Computed values

NbFe6Ge6 in P6/mmm, +4.5% shear strain between [1-100] and [0001] by PBE -> DOS within ~0.4 eV of E<sub>F</sub> 0.867 states/eV per atom, spin polarization near the Fermi level -23.59 %, max. atomic spin moment m<sub>s</sub> 1.978 μ_B, energy relative to the unstrained structure 6.198 meV per atom, tangential stress 3.223 GPa [lab value: unstrained NbFe6Ge6 (P6/mmm): ordered moment = 2.05 μB (for Fe, 2 K, powder neutron diffraction)]
orthorhombic HfZr<sub>3</sub>Si<sub>8</sub> in Amm2, at the lattice parameters of HfTi<sub>3</sub>Si<sub>8</sub> by PBE -> DOS within ~0.4 eV of E<sub>F</sub> 0.215 states/eV per atom
monoclinic Co<sub>6</sub>HfZr<sub>2</sub>Si<sub>6</sub> in C2/m, +1.6% (001) biaxial strain by PBEsol -> DOS within ~0.4 eV of E<sub>F</sub> 0.607 states/eV per atom, energy relative to the unstrained structure 8.014 meV per atom, average in-plane stress (tensile positive) 5.880 GPa
hexagonal La<sub>7</sub>Ni<sub>3</sub> in P6<sub>3</sub>mc, +2% (10-10) biaxial strain by optB86b-vdW -> DOS within ~0.4 eV of E<sub>F</sub> 1.194 states/eV per atom
monoclinic ZrTa<sub>7</sub>C<sub>8</sub> in P2/m, pressure: 7.5 GPa by WC -> DOS within ~0.4 eV of E<sub>F</sub> 0.310 states/eV per atom
monoclinic NbW<sub>2</sub>Mo in C2/m, C2/m ordered phase, 67% dissimilar pairs by revPBE -> DOS within ~0.4 eV of E<sub>F</sub> 0.445 states/eV per atom
CsLaBi2O7 in P4/mmm by WC (remark: doubtful) -> DOS within ~0.4 eV of E<sub>F</sub> 0.131 states/eV per atom
γ-platinum dibismuthide by r²SCAN+D3(BJ) -> DOS within ~0.4 eV of E<sub>F</sub> 0.386 states/eV per atom
trigonal TiMoTe<sub>4</sub> in P-3m1 by revTPSS -> DOS within ~0.4 eV of E<sub>F</sub> 0.402 states/eV per atom
orthorhombic Zr<sub>3</sub>NbO<sub>8</sub> in Pmmm by LAK (remark: doubtful) -> DOS within ~0.4 eV of E<sub>F</sub> 0.331 states/eV per atom
monoclinic W<sub>4</sub>Se<sub>3</sub>Te<sub>5</sub> in Pm, +0.5% (001) biaxial strain by r²SCAN+D3(BJ) -> DOS within ~0.4 eV of E<sub>F</sub> 0.219 states/eV per atom, energy relative to the unstrained structure 0.739 meV per atom, average in-plane stress (tensile positive) 0.973 GPa
monoclinic NbW<sub>3</sub>S<sub>3</sub>Se<sub>5</sub> in Pm, +1.2% (001) biaxial strain by PBE+D3(BJ) -> DOS within ~0.4 eV of E<sub>F</sub> 0.242 states/eV per atom, energy relative to the unstrained structure 3.943 meV per atom, average in-plane stress (tensile positive) 2.783 GPa
rhombohedral Zr<sub>2</sub>CN in R-3m by PBE -> DOS within ~0.4 eV of E<sub>F</sub> 0.257 states/eV per atom
Co4GeSi3 in P21, at 7.5 GPa by r2SCAN -> DOS within ~0.4 eV of E<sub>F</sub> 0.314 states/eV per atom
rhombohedral Mn<sub>3</sub>Co<sub>3</sub>S<sub>8</sub> in R-3m, +1.2% (0001) biaxial strain by BLYP -> DOS within ~0.4 eV of E<sub>F</sub> 0.614 states/eV per atom, spin polarization near the Fermi level 16.77 %, max. atomic spin moment m<sub>s</sub> 2.840 μ_B
tetragonal Ba<sub>3</sub>HfPb<sub>2</sub>O<sub>9</sub> in P4/mmm, pressure: 3 GPa by PBE (remark: doubtful) -> DOS within ~0.4 eV of E<sub>F</sub> 0.046 states/eV per atom
WTaS4 in P-3m1 by RPBE (remark: doubtful) -> DOS within ~0.4 eV of E<sub>F</sub> 0.317 states/eV per atom
monoclinic Nb<sub>2</sub>TiWO<sub>8</sub> in Cm, pressure: 6 GPa by r2SCAN (remark: doubtful: the cells may differ in a second way, such as a distortion that only some of them made, so their differences needn't come from the stated change) -> DOS within ~0.4 eV of E<sub>F</sub> 0.285 states/eV per atom
cubic PdS<sub>2</sub> (palladium disulfide) in Pa-3, at the lattice parameters of PdSe<sub>2</sub> by PW91 -> DOS within ~0.4 eV of E<sub>F</sub> 0.632 states/eV per atom
monoclinic Hf<sub>5</sub>NbC<sub>6</sub> in C2/m, -1.2% (001) biaxial strain by PBE -> DOS within ~0.4 eV of E<sub>F</sub> 0.188 states/eV per atom, energy relative to the unstrained structure 6.411 meV per atom, average in-plane stress (tensile positive) -7.018 GPa
trigonal Al<sub>6</sub>NP<sub>3</sub>Sb<sub>2</sub> in P3m1 by SCAN -> DOS within ~0.4 eV of E<sub>F</sub> 0.076 states/eV per atom
trigonal Hf<sub>3</sub>Cr<sub>3</sub>CN<sub>5</sub> in P3m1 by PBE -> DOS within ~0.4 eV of E<sub>F</sub> 0.375 states/eV per atom, spin polarization near the Fermi level 14.37 %, max. atomic spin moment m<sub>s</sub> 2.606 μ_B
monoclinic NbWS<sub>3</sub>Se in C2/m by optB88-vdW (remark: doubtful) -> DOS within ~0.4 eV of E<sub>F</sub> 0.469 states/eV per atom
trigonal NbWCN in P3m1, -1.2% (0001) biaxial strain by WC -> DOS within ~0.4 eV of E<sub>F</sub> 0.393 states/eV per atom